crystal & symmetry & lab value & theory & volume per atom [A^3/atom] \\
\hline
Cu8Pt2Rh & C2/m, #12 & - & r²SCAN & 12.5 \\
PuCe2CaN4 & Imma, #74 & - & r²SCAN & 15.9 \\
K2PbHgF6 & P4mm & - & r²SCAN & 19.9 \\
Zn3Au2Ni2 & C2/m, #12 & - & r²SCAN & 13.7 \\
AlSrLiSb2 & P3m1, #156 & - & r²SCAN+rVV10 & 27.8 \\
Zn6Cu6Sr & Immm, #71 & - & r²SCAN & 14.5 \\
AlIrHf & Cmcm, #63 & - & r²SCAN & 17.0 \\
RuCoTiSc & P4mm, #99 & - & r²SCAN & 14.9 \\
Nb3CuBa4O12 & Im-3m, #229 & - & r²SCAN & 14.0 \\
WV5Si2 & P-4m2, #115 & - & r²SCAN & 13.1 \\
SrPd5As3 & Cmcm & - & r²SCAN & 18.5 \\
GaIn3Ca4 & P4/mmm, #123 & - & r²SCAN & 27.3 \\
MgSe2 & P63/mmc, #194 & - & r²SCAN+rVV10 & 24.5 \\
HgBiI & C2/m, #12 & - & r²SCAN+rVV10 & 35.8 \\
BiGeTe3 & P21/m & - & r²SCAN+rVV10 & 31.6 \\
Pb4BaK2 & C2/c, #15 & - & r²SCAN & 38.2 \\
C5H4CaN2O5 & P21/c & volume 9.88 Å³/atom (295 K, diffraction) & r²SCAN+rVV10 & 9.5 \\
TaBa3N3Cl2 & P63cm, #185 & - & r²SCAN & 23.4 \\
NpIn2SrBr8 & P2/m, #10 & - & r²SCAN+U & 39.4 \\
SnRh4La & F-43m, #216 & - & r²SCAN & 17.9 \\
InAu4Ge & C2/m, #12 & - & r²SCAN & 20.1 \\
MgCa3O4 & Pmmm, #47 & - & r²SCAN & 12.8 \\
Ba12Pd5Ag & C2/m & - & r²SCAN+rVV10 & 45.9 \\
Rb2N2Cl & C2/m, #12 & - & r²SCAN+rVV10 & 26.9 \\
FrCrF6 & C2/m & - & r²SCAN+U & 18.3 \\
NdRbTeSe & R3m, #160 & - & r²SCAN+rVV10 & 35.4 \\
CoNi4Ru & C2/m & - & r²SCAN & 11.2 \\
SnZnAg5 & P4/mmm, #123 & - & r²SCAN & 18.6 \\
Ag3PdCa2 & Cm, #8 & - & r²SCAN & 22.2 \\
Sn2MnSbSe5 & Cmc21, #36 & - & r²SCAN+rVV10 & 25.6 \\
CrMnTl2F6 & I4/mmm, #139 & - & r²SCAN+U & 15.4 \\
AlIrNb & P-62m, #189 & - & r²SCAN & 15.6 \\